First-principles data

compound	symmetry	method	remark	result	experiment
trigonal CuIr2O6	P321, #150	r2SCAN	-	largest atomic moment 0.81 μB; magnetisation 0.30 T; size of the spin polarisation at Fermi level 31 %; lead of parallel spins over the best other order -22 meV per magnetic atom	-
Cu3V4O12	Im-3	r2SCAN	-	largest atomic moment 0.47 μB; magnetisation 0.06 T; size of the spin polarisation at Fermi level 100 %	-
L10 FePd	-	r2SCAN	-	largest atomic moment 3.27 μB; magnetisation 1.49 T; size of the spin polarisation at Fermi level 59 %; lead of parallel spins over the best other order 88 meV per magnetic atom	ordered moment = 3.01 μB (for Fe, extrapolated from room temperature to 0 K, by neutron diffraction); FePd (L1_0, P4/mmm): saturation magnetisation = 1.38 T
Mn7GaN	P4mm	r2SCAN	the magnetic order is undecided	largest atomic moment 3.84 μB; magnetisation 0.32 T; size of the spin polarisation at Fermi level 3 %	-
low-temperature tetragonal La2CoO4	-	HSE06	-	largest atomic moment 2.51 μB; magnetisation 0.00 T; lead of parallel spins over the best other order -67 meV per magnetic atom	La2CoO4 (Cmce): ordered moment = 2.9 μB (for Co)
hexagonal TaMnSi	P-62m, #189	r2SCAN	-	largest atomic moment 2.56 μB; magnetisation 0.00 T; size of the spin polarisation at Fermi level 0.00 %; lead of parallel spins over the best other order -138 meV per magnetic atom	-
rhombohedral TlNiF6	R-3, #148	r2SCAN+rVV10	-	largest atomic moment 2.18 μB; magnetisation 0.00 T; lead of parallel spins over the best other order -6 meV per magnetic atom	-
triclinic NiGa11Se30	P1, #1	r2SCAN+rVV10	-	largest atomic moment 1.42 μB; magnetisation 0.00 T; lead of parallel spins over the best other order -5 meV per magnetic atom	-
cubic CrMnCoSi	F-43m, #216	r2SCAN	-	largest atomic moment 2.22 μB; magnetisation 0.52 T; size of the spin polarisation at Fermi level 100 %	-
W3O8	Pbam	r2SCAN+U+rVV10	-	largest atomic moment 0.60 μB; magnetisation 0.00 T; size of the spin polarisation at Fermi level 0.00 %; lead of parallel spins over the best other order -48 meV per magnetic atom	-
rhombohedral CuTi6N4	R-3m, #166	r2SCAN	the magnetic order is undecided	largest atomic moment 0.13 μB; magnetisation 0.05 T; size of the spin polarisation at Fermi level 15 %; lead of parallel spins over the best other order 1 meV per magnetic atom	-
tetragonal Ti4AlBi2	I4/mcm, #140	r2SCAN	-	largest atomic moment 0.73 μB; magnetisation 0.31 T; size of the spin polarisation at Fermi level 18 %; lead of parallel spins over the best other order 8 meV per magnetic atom	-